According to PET-OMat-S (machine-learned potential), SrH2 [Fm-3m] has a formation energy of -0.55 eV/atom. Measurements on SrH2 (Pnma) find a formation enthalpy of -177 kJ/mol.
At the MACE-MPA-0 (machine-learned potential) level, Cu2InScO4 [C2/m] shows a volume of 13.8 Å³/atom.
According to r2SCAN, TaNbO5 [Pmm2] (applied [100]–[001] shear of +2.25%) has a mean distance to the nearest neighbour of 1.878 Å, a shortest distance from Ta to its first shell of neighbours of 1.848 Å and a longest distance from Ta to its first shell of neighbours of 2.198 Å.
According to r2SCAN+SOC, CrSi2-type HfSn2 ((0001) biaxial strain, ε = -1.2%) (remark: doubtful) has an energy relative to the unstrained cell of 4.920 meV/atom.
At the MACE-MPA-0 (machine-learned potential) level, ordered Sn0.625Si0.375 [P3m1] shows a volume of 29.4 Å³/atom.
At the PBE level, HfMoO5 [Pm] (uniaxial [100] strain of -3%) shows a hole mass (harmonic mean over directions) of 2.163 m_e, an energy relative to the unstrained cell of 5.400 meV/atom and a uniaxial stress, positive in tension of -4.073 GPa.
According to TPSS, PbSnSeTe [P4/mmm] (pressurized to 4 GPa) has a volume of 29.1 Å³/atom.
According to PBEsol, La3Mg [Pm-3m] has a formation energy of -0.02 eV/atom.
At the PBEsol level, ordered Ga0.2Al0.8Sb [Imm2] ((010) biaxial strain, ε = -1.5%) shows a lattice constant a of 4.295 Å, a lattice constant b of 22.00 Å, a lattice constant c of 6.058 Å, a density of 4.563 g/cm³, a mean distance to the nearest neighbour of 2.641 Å and a shortest distance from Al to its first shell of neighbours of 2.644 Å.
At the r2SCAN level, HgMnFeO4 [Pc] shows a largest spin moment on one atom of 4.040 μB.
At the PBE level, NaCaIn3P4 [P-43m] shows a lowest optical phonon at the zone centre (negative if imaginary) of 62.50 cm⁻¹.
At the vdW-DF2 level, paraelectric LiTaO3 shows a volume of 11.3 Å³/atom. In experiments on LiTaO3 (R3c), the volume is 10.56 Å³/atom (diffraction).
At the PBEsol level, rhombohedral Sb (uniaxial [0001] strain of -2.4%) shows a theoretical band gap of 0.00 eV. Measurements on unstrained Sb (amorphous) find a band gap of 0.1 eV.
At the PBEsol level, an isolated sheet of NiO (uniaxially strained in-plane by -2.4%, normal to a shortest lattice vector) shows a net magnetic moment of 0.49 μB/atom.
At the PET-OMat-S (machine-learned potential) level, Hf2Nb3C2N3 [C2/m] shows a bulk modulus of 260 GPa.
According to MACE-MPA-0 (machine-learned potential), TaFe2 [Fd-3m] has a lowest optical phonon at the zone centre (negative if imaginary) of 128.9 cm⁻¹.